At the r2SCAN level, the ordered Zr0.2Ti0.8N(001) surface (Immm, No. 71) (d_slab = 22.8 Å) shows a work function Φ of 2.9 eV. According to revPBE, the ordered TaAs0.5P0.5(11-20) surface (P-6m2, No. 187) (d_slab = 10.0 Å) has a work function Φ of 3.9 eV. According to r2SCAN, a free-standing 2D crystal of Se4SnTi has a work function Φ of 5.9 eV. According to LDA, a N-for-C substitution in a sheet of CIY (12.5% N doping) (remark: doubtful) has a work function Φ of 4.7 eV. According to PBEsol, the CGe2Si3(11-20) surface (P3m1, No. 156) (d_slab = 9.1 Å) (remark: doubtful) has a work function Φ of 4.5 eV. According to PBE, a (001) slab of NiZr (thickness ~8 Å, Si replacing the outermost Ni atoms) has a work function Φ of 3.9 eV. According to PBEsol, a (001) slab of Pd (thickness ~10 Å, Cu replacing the outermost Pd atoms) has a work function Φ of 4.6 eV. According to LDA, a (001) slab of BaPtSi (with a thickness of about 10 Å, orientation given in the ordered crystal's own axes) has a work function Φ of 3.3 eV. At the PBE level, the ordered Ta0.5Nb0.5N(010) surface (Pmc21, No. 26) (d_slab = 5.7 Å) shows a work function Φ of 4.4 eV. At the LDA level, a (101) slab of PdPt (~11 Å thick ({111} of the parent cubic lattice)) shows a work function Φ of 5.8 eV. At the r2SCAN level, a free-standing 2D crystal of NbSe2 (P63/mmc, No. 194) (3-layer) shows a work function Φ of 5.7 eV. In experiments on NbSe2 (P63/mmc), the work function is 5.9 eV. At the LDA level, the (010) surface of ZrTiSi2 (Pmc21) (15.5 Å film) shows a work function Φ of 4.0 eV. According to optB86b-vdW, a (001) film of Ta2NbGe6 (about 14 Å thick ({0001} on the underlying hexagonal axes), with Hf for the outermost Ta) has a work function Φ of 4.1 eV. At the revPBE level, the hcp Cu(0001) surface (d_slab = 14.9 Å) shows a work function Φ of 4.7 eV. Experimentally, Cu (phase not stated) has a work function of 4.65 eV (polycrystal or average over low-index faces). According to PBE, the (11-20) surface of NbMoN2 (P-6m2) (4.4 Å film) has a work function Φ of 3.7 eV. At the PBE level, the (001) surface of Sc2AlAs3 (Immm) (5.7 Å film) shows a work function Φ of 4.0 eV.